{"compound": "ZnRuTi2", "space_group": "P4/mmm", "system": "ε_[001] = -2%, uniaxial", "method": "MS1", "average volume per atom [Å^3/atom]": 14.7}
{"compound": "ScK2CsP2O8", "space_group": "P-3m1", "system": "ε_[11-20] = +1.2%, uniaxial", "method": "HSEsol", "average volume per atom [Å^3/atom]": 14.5, "measured": "unstrained ScK2CsP2O8 (P-3m1): volume 14.72 Å³/atom (293 K, diffraction)"}
{"compound": "ordered AlAs0.4Sb0.6", "space_group": "Imm2", "method": "PET-OMat-S (machine-learned potential)", "average volume per atom [Å^3/atom]": 27.4}
{"compound": "CaCdCu4O6", "space_group": "Pmm2", "method": "DFT-HSE06", "average volume per atom [Å^3/atom]": 12.2}
{"compound": "ZnCuPtSr", "space_group": "R3m", "system": "ε_[1-100] = +2.4%, uniaxial", "method": "DFT-HSE06", "average volume per atom [Å^3/atom]": 22.1}
{"compound": "InPd2Mg3", "space_group": "P4/mmm", "method": "DFT-r2SCAN", "average volume per atom [Å^3/atom]": 17.9}
{"compound": "Zn4BeS3Te2", "space_group": "R3m", "system": "-2% (10-10) biaxial strain", "method": "PET-OMat-S (machine-learned potential)", "average volume per atom [Å^3/atom]": 22.1}
{"compound": "Zn3AuCa2", "space_group": "R-3m", "method": "DFT-PBEsol", "average volume per atom [Å^3/atom]": 19.3}
{"compound": "beta-TeO3", "system": "P = 2 GPa", "method": "DFT (LDA)", "average volume per atom [Å^3/atom]": 10.9, "measured": "TeO3 (R-3c) at ambient pressure: volume 11.35 Å³/atom (diffraction)"}
{"compound": "Mg2SrNSb", "space_group": "P4/mmm", "method": "DFT (LDA)", "average volume per atom [Å^3/atom]": 19.5}
{"compound": "Hg3SSe2", "space_group": "Cmc21", "method": "optPBE-vdW", "average volume per atom [Å^3/atom]": 30.0}
{"compound": "V2ScLuO8", "space_group": "I-4", "method": "WC", "average volume per atom [Å^3/atom]": 10.7}
{"compound": "ordered Cd0.75Zn0.25Se", "space_group": "P-43m", "method": "DFT-PBEsol", "average volume per atom [Å^3/atom]": 26.6}
{"compound": "WV2", "space_group": "P-3m1", "method": "DFT (LDA)", "average volume per atom [Å^3/atom]": 13.5}
{"compound": "Al2Sr3O6", "space_group": "I4/mmm", "system": "P = 6 GPa", "method": "DFT-r2SCAN", "average volume per atom [Å^3/atom]": 12.4}
{"compound": "OsBaO3", "space_group": "Pm-3m", "system": "P = 8 GPa", "method": "DFT-PBEsol", "average volume per atom [Å^3/atom]": 12.3}